L12 MnPt3 (Pm-3m) was studied in SCAN, where its volume equals 14 Å³ per atom. As measured, it has a volume of 14.80 Å³/atom (diffraction).